## WAgPtNi [I-4m2]
optB86b-vdW results
density of states within about 0.2 eV of the Fermi level: 0.853 states/eV per atom
mean Fermi velocity: 2.624 10⁵ m/s

## Nb [Im-3m], -1% biaxial strain in the (001) plane
DFT (r2SCAN) results
density of states within about 0.2 eV of the Fermi level: 1.460 states/eV per atom
mean Fermi velocity: 5.814 10⁵ m/s
Drude plasma energy (mean over directions): 9.345 eV
Drude plasma energy (in the basal plane): 9.396 eV
Drude plasma energy (along c): 9.244 eV
resistivity times mean free path, ρλ (mean over directions): 3.933 10⁻¹⁶ Ω m²
observed: unstrained Nb (Im-3m): plasma energy 7.91 eV (from infrared Drude fit, optical), product of resistivity and mean free path 3.72 10⁻¹⁶ Ω m² (the material constant of Mayadas et al.)

## La3Ge (lanthanum germanide) [I4/mmm]
BEEF-vdW results
density of states within about 0.2 eV of the Fermi level: 1.325 states/eV per atom
mean Fermi velocity: 3.621 10⁵ m/s

## Ba2HfTaO6 (barium hafnium tantalum oxide) [Fm-3m]
DFT-LDA results
density of states within about 0.2 eV of the Fermi level: 0.184 states/eV per atom

## HfSeTe [C2/m]
optB88-vdW results
density of states within about 0.2 eV of the Fermi level: 0.112 states/eV per atom

## intermetallic Ni3Pb [Pm-3m]
DFT (PBEsol) results
density of states within about 0.2 eV of the Fermi level: 0.715 states/eV per atom
mean Fermi velocity: 1.355 10⁵ m/s

## intermetallic Cu2InGa [P4/mmm], on the lattice of Ir2InGa
vdW-DF-cx results
density of states within about 0.2 eV of the Fermi level: 0.333 states/eV per atom
mean Fermi velocity: 10.40 10⁵ m/s

## Ga4BP4Sb [R3m], at 9 GPa
hybrid DFT (HSE06) results
density of states within about 0.2 eV of the Fermi level: 0.089 states/eV per atom

## SnPtS2Te2 [P2/m], -3.6% uniaxial strain along [100]
HSE06+D3(BJ) results
density of states within about 0.2 eV of the Fermi level: 0.086 states/eV per atom

## intermetallic Ta2WMo [Fm-3m]
DFT-LDA results
remark: doubtful
density of states within about 0.2 eV of the Fermi level: 0.631 states/eV per atom
mean Fermi velocity: 7.441 10⁵ m/s

## intermetallic HfPtPdCu [I-4m2], +0.8% biaxial strain in the (001) plane
hybrid DFT (HSE06) results
density of states within about 0.2 eV of the Fermi level: 0.311 states/eV per atom
mean Fermi velocity: 6.605 10⁵ m/s
energy relative to the unstrained cell: 1.200 meV/atom
mean in-plane stress, positive in tension: 1.558 GPa

## YNiB2 [Amm2]
SCAN+rVV10 results
density of states within about 0.2 eV of the Fermi level: 0.561 states/eV per atom
mean Fermi velocity: 2.904 10⁵ m/s

## HfTaGaC [P-3m1], +0.5% biaxial strain in the (11-20) plane
hybrid DFT (HSE06) results
density of states within about 0.2 eV of the Fermi level: 0.236 states/eV per atom
energy relative to the unstrained cell: 0.902 meV/atom
mean in-plane stress, positive in tension: 1.868 GPa

## intermetallic PdCu2 [C2/m], +1.2% uniaxial strain along [100]
DFT (r2SCAN) results
density of states within about 0.2 eV of the Fermi level: 0.320 states/eV per atom
energy relative to the unstrained cell: 0.476 meV/atom
uniaxial stress, positive in tension: 1.037 GPa

## ZnGeSb [P-3m1]
optPBE-vdW results
density of states within about 0.2 eV of the Fermi level: 0.213 states/eV per atom

## intermetallic Y3Ir2Zn [P4/mmm]
DFT (PBEsol) results
remark: doubtful
density of states within about 0.2 eV of the Fermi level: 0.564 states/eV per atom

## intermetallic SrIr2In2 [I4/mmm]
DFT-LDA results
density of states within about 0.2 eV of the Fermi level: 0.462 states/eV per atom

## Mo2Al3 [Fdd2], on the lattice of Nb2Al3
HISS+SOC results
density of states within about 0.2 eV of the Fermi level: 0.429 states/eV per atom

## intermetallic MoNi2 [P6/mmm]
DFT-LDA results
density of states within about 0.2 eV of the Fermi level: 0.832 states/eV per atom
mean Fermi velocity: 4.170 10⁵ m/s

## intermetallic Ca2PdRh [Fm-3m]
DFT (PBEsol) results
density of states within about 0.2 eV of the Fermi level: 0.367 states/eV per atom
shear modulus (Hill average): 22.78 GPa
Young's modulus (Hill average): 61.82 GPa
elastic constant C11: 87.56 GPa
elastic constant C12: 63.97 GPa
elastic constant C44: 35.34 GPa

## TiNi2Si2 (titanium nickel silicide) [I4/mmm]
DFT-LDA results
density of states within about 0.2 eV of the Fermi level: 0.756 states/eV per atom

## MoV2S6 (molybdenum vanadium sulfide) [R-3]
rVV10+SOC results
density of states within about 0.2 eV of the Fermi level: 0.630 states/eV per atom

## Sn3SiGe4 [Amm2], +1% biaxial strain in the (100) plane
SCAN results
density of states within about 0.2 eV of the Fermi level: 0.068 states/eV per atom
energy relative to the unstrained cell: 1.913 meV/atom
mean in-plane stress, positive in tension: 1.159 GPa

## MgZr3N (magnesium zirconium nitride) [Pmmm]
WC results
density of states within about 0.2 eV of the Fermi level: 0.582 states/eV per atom